At the MS2 level, TiNiGeV (Pmn21, No. 31) (remark: doubtful: it includes the strain energy of another functional's geometry) shows an enthalpy of formation of -0.37 eV atom⁻¹.
At the DFT (LDA) level, manganese fluorosilicate (MnSiF6) (P4/mmm, No. 123) shows a total magnetic moment per atom of 0.58 μ_B/atom.
According to DFT-PBE, SmCrSn3 (P63/mmc, No. 194) has a mean atomic volume of 24.0 Å³ per atom.
At the DFT-PBE level, Pb2SnZr3O9 (P4/mmm, No. 123) shows a calculated VBM–CBM gap of 2.15 eV.
At the AM05 level, CrMnSb2 (P-3m1, No. 164) shows a total magnetic moment per atom of 1.43 μ_B/atom.
At the DFT-PBEsol level, InGa2AlO6 (R3, No. 146) shows an a-axis length of 5.065 Å, a unit cell dimension c of 13.58 Å, a ρ of 6.230 g/cm³ and a mean nearest-neighbor separation of 1.931 Å.
According to DFT-PBEsol, TiMoN2O2 (C2/m, No. 12) ((010) biaxial strain, ε = -0.5%) has a calculated minimum vertical band gap of 1.571 eV.
At the DFT-PBE level, MoReTe4 (P-6m2, No. 187) (at a pressure of 3 GPa) shows a total magnetic moment per atom of 0.11 μ_B/atom.
According to vdW-DF-cx, AlB2-type VB2 (P6/mmm) has a mean atomic volume of 7.7 Å³ per atom. In experiments on VB2 (P6/mmm), the volume is 7.93 Å³/atom (295 K, diffraction).
At the SevenNet-l3i5 (machine-learned potential) level, hafnium titanate (HfTiO4) (I-4m2, No. 119) shows a mean atomic volume of 13.0 Å³ per atom.
At the DFT-PBEsol level, L10 MnPd (+4.5% [100]/[001] shear strain) shows a total magnetic moment per atom of 0.00 μ_B/atom.
At the DFT-PBE level, Ti2MoIrSi4 (Pm, No. 6) ((001) biaxial strain, ε = -3%) shows an a-axis length of 4.695 Å, a b of 3.739 Å, a unit cell dimension c of 6.471 Å, a ρ of 7.255 g/cm³, a mean nearest-neighbor separation of 2.428 Å and a shortest Mo nearest-neighbour distance of 2.434 Å.
According to SCAN, Pb3HfTi2O9 (Pmm2, No. 25) (remark: doubtful) has an average electron effective mass of 1.24 m_e.
At the PET-OMat-S (machine-learned potential) level, Cd3GaN (Pm-3m, No. 221) shows a bulk modulus B of 64 GPa.
According to DFT-PBEsol, CuAlO2 (C2/m) (on the lattice of CuCrO2) has a mean nearest-neighbor separation of 1.910 Å and an average distance from the Al site to its 6 nearest neighbors of 1.943 Å.
At the DFT-PBE level, K3CuCr2O8 (P-3m1, No. 164) (remark: doubtful) shows a hole effective mass m_h* harmonically averaged over directions of 6.914 m_e.
According to PET-OMat-S (machine-learned potential), Li2Cr3SeO8 (R-3m, No. 166) has an elastic constant C44 of 67.99 GPa, a VRH Poisson's ratio of 0.255, a polycrystalline P-wave velocity of 7.100 km s⁻¹, a transverse sound velocity v_t of the polycrystalline aggregate of 4.069 km s⁻¹ and a Debye temperature from elastic constants of 608.5 K.
According to DFT-PBEsol, alpha-iron (uniaxial [001] strain of +1.2%) has a mean atomic volume of 10.8 Å³ per atom. In the lab, unstrained Fe (Im-3m) shows a volume of 11.78 Å³/atom (298 K, diffraction).
According to vdW-DF-cx, Ga2AlN3 (Cc) (-3% biaxial strain in the (001) plane, other dimensions held) has an average electron effective mass of 0.23 m_e.
According to PET-MAD-S 1.6+D3(BJ) (machine-learned potential), CdPtH6 (R-3m, No. 166) (remark: without LO-TO splitting) has a top zone-centre optical mode of 2145 cm-1.
According to PBE+D3(BJ), In3GaP4 (Pmm2, No. 25) ((001) biaxial strain, ε = +1.5%) has a calculated minimum vertical band gap of 0.742 eV. As measured, In0.75Ga0.25P (P63mc) has a band gap of 1.6 eV (nanostructure, 10 K, photoluminescence assigned to band-to-band emission).
At the HSE06@PBE level, cubic potassium hexabromorhenate (Fm-3m, No. 225) ((111) in-plane biaxial strain of +2%, no out-of-plane cell relaxation) (remark: not the ground state) shows a calculated VBM–CBM gap of 2.61 eV.
At the PET-OMat-S (machine-learned potential) level, RuCo5 (C2/m, No. 12) ((100) biaxial strain, ε = -2%) shows a mean atomic volume of 11.0 Å³ per atom.
According to DFT-PBE, Fe5B2Si (I4/mcm) has an a-axis length of 5.529 Å, a unit cell dimension c of 10.34 Å, a ρ of 6.916 g/cm³, a mean nearest-neighbor separation of 2.108 Å, a shortest Fe nearest-neighbour distance of 2.144 Å and a longest Fe bond length in the first coordination shell of 2.584 Å. Experiment gives it a = 5.541, c = 10.339 Å (tetragonal Cr5B3 type, 20 K, powder XRD).